First-principles data

* CGe₄Si₃Sn₂ [#44], (001) in-plane biaxial strain of +2%, no out-of-plane cell relaxation: SCAN calculated electronic band gap 0.00 eV
* In2GaAlO6 [P-6m2], +1.5% biaxial strain in the (11-20) plane: DFT (PBE) calculated electronic band gap 1.47 eV
* ordered InP₀.₅As₀.₅ [#31]: DFT-LDA calculated electronic band gap 0.00 eV
* alpha-Bi2Pd [C2/m], started as C2/m: r2SCAN+D3(BJ) calculated electronic band gap 0.00 eV [observed: band gap 0 eV (a metal, no gap)]
* Cu2HOI [Pnma], at 16 GPa: HSE06 hybrid DFT (remark: doubtful: the step to a band edge, which was taken from another method's bands, may not hold here) calculated electronic band gap 1.54 eV
* CaCu2Si2 [I4/mmm], at 8 GPa: DFT (PBEsol) calculated electronic band gap 0.00 eV
* rhombohedral perovskite AlBiO₃, -2.4% [0001] uniaxial strain: HSEsol calculated electronic band gap 3.89 eV
* BaFe2Se4 [P6322]: DFT (PBE) calculated electronic band gap 0.60 eV
* willemite-II N₄Si₃ [#220], (111) in-plane biaxial strain of -1.5%, no out-of-plane cell relaxation: PBE+D3(BJ) calculated electronic band gap 4.12 eV [observed: unstrained N4Si3 (amorphous): band gap 5.0 eV (stoichiometric)]
* LuAu3Al7 [R-3c]: PBEsol+U calculated electronic band gap 0.00 eV
* ordered Hf₀.₂₅Zr₀.₇₅O₂ [#12]: HSE06@PBE calculated electronic band gap 5.42 eV
* ordered Si₀.₃₇₅Ge₀.₆₂₅ [#215], (001) biaxial strain, ε = +1%: GFN1-xTB (tight binding) calculated electronic band gap 0.20 eV
* CdS [#186], (101̄0) biaxial strain, ε = +1%: HSE06@PBE calculated electronic band gap 1.98 eV [observed: unstrained CdS (phase not stated): band gap 2.4 eV (bulk macrocrystals)]
* BaO₆PbZr₂ [#123]: r2SCAN0 calculated electronic band gap 5.67 eV
* CrIP [#187], lattice parameters set to MoPI values: optB88-vdW calculated electronic band gap 0.00 eV
* sapphire (Al₂O₃): HSE06@PBE calculated electronic band gap 7.63 eV [observed: band gap 9.0 eV (sapphire, 300 K)]
* PtMo3Te8 [Pmm2], +1.5% biaxial strain in the (010) plane: rVV10 calculated electronic band gap 0.00 eV
* demicheleite-(Cl) (BiClS), +1.5% [001] uniaxial strain: GLLB-SC calculated electronic band gap 3.13 eV [observed: unstrained BiClS (Pnma): band gap 1.9 eV (powder)]
* ordered Ga₀.₂₅Al₀.₇₅As₀.₇₅Sb₀.₂₅ [#46]: HSE06 hybrid DFT calculated electronic band gap 1.31 eV
* ordered Mg₀.₇₅Zn₀.₂₅O [#44], -2% [100] uniaxial strain: DFT (PBE) calculated electronic band gap 2.46 eV
* B₄CoFeNi₂ [#6]: r2SCAN meta-GGA calculated electronic band gap 0.00 eV
* K2SeBr6 [Fm-3m], +2% uniaxial strain along [110]: HSE06@PBE calculated electronic band gap 2.19 eV
* Li2TaNbO6 [R-3]: HSE06@PBE calculated electronic band gap 4.83 eV
* LaCuOSe [P4/nmm], -2.4% biaxial strain in the (001) plane, other dimensions held: GW (G₀W₀@PBE) calculated electronic band gap 2.63 eV [observed: unstrained LaCuOSe (P4/nmm): band gap 2.8 eV (powder, diffuse reflectance absorption edge)]
* NiSBr, sheet, +1.5% uniaxial strain along a shortest lattice vector: revPBE calculated electronic band gap 0.00 eV
* GeMg₂O₆Ti [#146], +1.6% [0001] uniaxial strain, lateral dimensions fixed: SCAN calculated electronic band gap 3.67 eV
* alpha-quartz O₂Si: DFT (PBE) calculated electronic band gap 5.84 eV [observed: band gap 9.3 eV (quartz, single crystal, 298 K, indirect)]
* ordered W₀.₅Mo₀.₅O₃ [#38], sheared by +3.6% between the [100] and [010] axes: DFT (PBE) calculated electronic band gap 1.54 eV
* Li4SbTaO6 [C2]: DFT-LDA calculated electronic band gap 3.05 eV
* BiSbV₃ [#166], (0001) in-plane biaxial strain of +1%, no out-of-plane cell relaxation: MS2 calculated electronic band gap 0.00 eV
* HfO₃Sr [#127], -1.5% [110] uniaxial strain: r2SCAN meta-GGA calculated electronic band gap 4.23 eV [observed: unstrained HfO3Sr (cubic perovskite, Pm-3m): band gap 6.1 eV]
* Nb2VSi6 [C222]: DFT (PBEsol) calculated electronic band gap 0.00 eV